[DFT (PBE)] Nb2CN in No. 74: electronic density of states near the Fermi level (within about 0.4 eV) = 0.373 states/eV per atom, ΔE vs. P4/mmm order = -18.29 meV per atom
[DFT (PBEsol)] Ta3CN2 in No. 12, -0.5% uniaxial strain along [100]: electronic density of states near the Fermi level (within about 0.4 eV) = 0.372 states/eV per atom, strain-induced change in total energy = 0.355 meV per atom, axial stress under uniaxial loading (tensile positive) = -1.941 GPa
[RPBE] PtNi3 in No. 12, no spin (remark: doubtful): electronic density of states near the Fermi level (within about 0.4 eV) = 2.064 states/eV per atom
[PBE+U] CuO2 in Fd-3m, at 2 GPa: electronic density of states near the Fermi level (within about 0.4 eV) = 0.748 states/eV per atom, spin polarization near the Fermi level = 76.66 %, maximum spin magnetic moment on a single atom = 0.473 Bohr magnetons
[r2SCAN meta-GGA] PbSiCSn in P3m1, on the lattice of GeSiCSn: electronic density of states near the Fermi level (within about 0.4 eV) = 0.310 states/eV per atom
[DFT (PBEsol)] CuAu-I-type PtMn (remark: doubtful: the run may have ended in a false, metastable or unconverged electronic or spin state): electronic density of states near the Fermi level (within about 0.4 eV) = 0.595 states/eV per atom, maximum spin magnetic moment on a single atom = 3.422 Bohr magnetons [expt.: ordered moment 4.3 μB (powder, for Mn, 295 K, neutron diffraction)]
[DFT (PBEsol)] Ta2W2Ge3Si5 in No. 6, +3.6% uniaxial strain along [001], other dimensions held: electronic density of states near the Fermi level (within about 0.4 eV) = 0.276 states/eV per atom, strain-induced change in total energy = 23.59 meV per atom, axial stress under uniaxial loading (tensile positive) = 13.75 GPa
[DFT (PBEsol)] Ta4BC in No. 97: electronic density of states near the Fermi level (within about 0.4 eV) = 0.433 states/eV per atom
[DFT-LDA] VGeSi in P4mm: electronic density of states near the Fermi level (within about 0.4 eV) = 0.443 states/eV per atom
[r2SCAN meta-GGA] ZrTa3C4 in C2/m, -0.5% biaxial strain in the (001) plane: electronic density of states near the Fermi level (within about 0.4 eV) = 0.271 states/eV per atom, strain-induced change in total energy = 1.319 meV per atom, half-trace of the in-plane stress tensor (compression negative) = -3.579 GPa
[DFT (PBEsol)] L10 PtFe in P4/mmm, at 6 GPa: electronic density of states near the Fermi level (within about 0.4 eV) = 1.139 states/eV per atom, maximum spin magnetic moment on a single atom = 2.852 Bohr magnetons [expt.: PtFe (P4/mmm): ordered moment 2.8 μB (for Fe, by neutron diffraction, on a bulk sample)]
[vdW-DF] HfTaC2 in No. 10, +3.6% uniaxial strain along [100]: electronic density of states near the Fermi level (within about 0.4 eV) = 0.273 states/eV per atom, strain-induced change in total energy = 21.47 meV per atom, axial stress under uniaxial loading (tensile positive) = 15.27 GPa
[r2SCAN+rVV10] Mo3VS8 in No. 187: electronic density of states near the Fermi level (within about 0.4 eV) = 0.098 states/eV per atom, spin polarization near the Fermi level = -39.04 %, maximum spin magnetic moment on a single atom = 0.969 Bohr magnetons
[rSCAN] Co7Si4 in P-6m2: electronic density of states near the Fermi level (within about 0.4 eV) = 0.772 states/eV per atom, spin polarization near the Fermi level = -44.28 %, maximum spin magnetic moment on a single atom = 1.668 Bohr magnetons
[DFT (PBEsol)] SbBP2 in No. 156, at 4.5 GPa: electronic density of states near the Fermi level (within about 0.4 eV) = 0.300 states/eV per atom
[r2SCAN meta-GGA] V2WN3 in No. 190 (remark: doubtful): electronic density of states near the Fermi level (within about 0.4 eV) = 0.363 states/eV per atom
[r2SCAN+rVV10] Pd5Hg in No. 156 (remark: doubtful): electronic density of states near the Fermi level (within about 0.4 eV) = 1.175 states/eV per atom
[MS2] Cu2NiO3 in No. 131, +1.2% uniaxial strain along [110]: electronic density of states near the Fermi level (within about 0.4 eV) = 0.618 states/eV per atom
[AM05] Ta3FeS6 in No. 182: electronic density of states near the Fermi level (within about 0.4 eV) = 0.383 states/eV per atom, spin polarization near the Fermi level = 1.09 %, maximum spin magnetic moment on a single atom = 0.283 Bohr magnetons
[DFT (PBEsol)] Cu2NiSe3 in No. 187: electronic density of states near the Fermi level (within about 0.4 eV) = 0.683 states/eV per atom, spin polarization near the Fermi level = -2.54 %, maximum spin magnetic moment on a single atom = 0.071 Bohr magnetons
[DFT-LDA] HfMoTe4 in No. 6, on the lattice of WMoTe4: electronic density of states near the Fermi level (within about 0.4 eV) = 0.405 states/eV per atom
[DFT-LDA] Ti7NiSi8 in Pm, +1.2% biaxial strain in the (001) plane: electronic density of states near the Fermi level (within about 0.4 eV) = 0.621 states/eV per atom
[TPSS] WTi3O8 in No. 10, at 2.5 GPa: electronic density of states near the Fermi level (within about 0.4 eV) = 0.387 states/eV per atom
[optB88-vdW] TiMo3Se3Te5 in No. 156, -3% biaxial strain in the (0001) plane: electronic density of states near the Fermi level (within about 0.4 eV) = 0.365 states/eV per atom
[DFT (PBEsol)] TiNb5N6 in R32: electronic density of states near the Fermi level (within about 0.4 eV) = 0.296 states/eV per atom
[vdW-DF-cx] Al4N3As in No. 156, on the lattice of Al4N3P (remark: doubtful: a control may not isolate what it is meant to, or may not be quite as described): electronic density of states near the Fermi level (within about 0.4 eV) = 0.157 states/eV per atom
[DFT-LDA] WMo3N4 in No. 187: electronic density of states near the Fermi level (within about 0.4 eV) = 0.395 states/eV per atom, ΔE vs. P-3m1 order = -0.183 meV per atom
[DFT (PBE)] TaNbP2 in No. 156: electronic density of states near the Fermi level (within about 0.4 eV) = 0.545 states/eV per atom
[r2SCAN meta-GGA] Ag10Cu2Sn3Sb in Pm: electronic density of states near the Fermi level (within about 0.4 eV) = 0.246 states/eV per atom
[r2SCAN meta-GGA] Sn2CGe in No. 8: electronic density of states near the Fermi level (within about 0.4 eV) = 0.123 states/eV per atom
[r2SCAN meta-GGA] LaCeCu2Sn2 in No. 187 (remark: doubtful): electronic density of states near the Fermi level (within about 0.4 eV) = 0.811 states/eV per atom, spin polarization near the Fermi level = 57.30 %
[DFT (PBE)] SnGeSi in No. 25, +1.5% uniaxial strain along [001]: electronic density of states near the Fermi level (within about 0.4 eV) = 0.096 states/eV per atom